First-principles data

1. Br1 Ca1 Cl1 (Cmmm, #65), (1+1) SL: HSE06@PBE calculated Eg 6.39 eV
2. anatase TiO2: PBEsol calculated Eg 2.08 eV; vs expt.: band gap 3.2 eV (anatase)